Calculated properties

compound  space group  experiment  method  average volume per atom [Å^3/atom]
scandium magnesium boride Sc₂MgB₆  #191  -  DFT (r2SCAN)  9.9
orthorhombic nickel arsenate  -  volume = 10.51 Å³/atom (diffraction)  r²SCAN+U  10.5
copper aluminum sulfide Cu₂AlS₃  #44  -  DFT (r2SCAN)  18.1
SrPdAu₄ intermetallic  #187  -  DFT (r2SCAN)  20.7
aluminum plutonium oxide Al₄Pu₄O₁₁  #6  -  DFT (r2SCAN)  11.1
strontium zinc rhodium oxide Sr₂ZnRhO₆  #14  -  DFT (r2SCAN)  12.2
Br₃RhTe₆  #167  -  r²SCAN+rVV10  30.9
francium rubidium telluride FrRbTe₂  #62  -  r²SCAN+rVV10  50.9